Simulation summary

B2 YMg (Pm-3m) | HSEsol | V/N: 27.1 A^3/atom [expt.: volume 27.37 Å³/atom (diffraction)]
rock salt ytterbium arsenide | PBE | formation energy: -1.14 eV per atom [expt.: formation enthalpy -61.8 kcal/mol, or -1.34 eV/atom (NaCl structure)]
B20 PdGa | r2SCAN+D3 | formation energy: -0.68 eV per atom [expt.: formation enthalpy -143.2 kJ/mol (powder, direct synthesis calorimetry)]
cubic cesium silver antimony chloride | B3LYP | calculated Eg^dir: 3.69 eV
A15 Nb₃Pb | LAK | net spin moment: 0.11 μB per atom
titanium tetrachloride (TiCl₄) (P2₁/c), on the r2SCAN+rVV10 structure | RPA (remark: from hcp Ti) | formation energy: -1.68 eV per atom
calcium aluminum tungsten oxide (Ca₄Al₆WO₁₆) (I-43m) | r2SCAN+rVV10 | G (polycrystalline average): 36.0 GPa | aggregate Young's modulus: 95.3 GPa | effective isotropic Poisson ratio: 0.323 | single-crystal elastic constant C11: 114 GPa | single-crystal elastic constant C12: 77.3 GPa | single-crystal elastic constant C13: 77.3 GPa
barium mercury sulfide (Ba₂HgS₅) (Pnma) | LDA | formation energy: -1.24 eV per atom
rhenium phosphide (Re₂P) (Pnma) | LDA | single-crystal elastic constant C33: 553 GPa | single-crystal elastic constant C44: 230 GPa | single-crystal elastic constant C66: 191 GPa
HoIr₂ intermetallic (Fd-3m) | r2SCAN+D4 | formation energy: -0.91 eV per atom
KOH (P21/c) | B3LYP | calculated Eg^dir: 5.63 eV
zircon-type holmium orthovanadate | vdW-DF2 | formation energy: -3.39 eV per atom
CsSmGeSe4 (P212121), on the r2SCAN+rVV10 structure | G0W0 from PBE (remark: 4f levels left out) | calculated Eg: 2.97 eV [expt.: band gap 2.2 eV]
2H-SnS2 (P-3m1) | r2SCAN0 (remark: of the electrons alone, at long wavelengths) | refraction index: 2.34 | n_max − n_min: 0.575 [expt.: refractive index 2.72 (CdI2 type, single crystal, at 2100 nm, in the basal plane, 300 K, reflectivity), size of the birefringence 0.69 (CdI2 type, single crystal, at 690 nm)]
Y₃Sc₂Al₃O₁₂ garnet | PBE | calculated Eg^dir: 4.36 eV [expt.: band gap 6.0 eV (garnet, 298 K)]
K3Ta2AsSe11 (Cc) | RPBE (remark: it relaxed far from the starting structure) | V/N: 34.0 A^3/atom [expt.: volume 27.78 Å³/atom (diffraction)]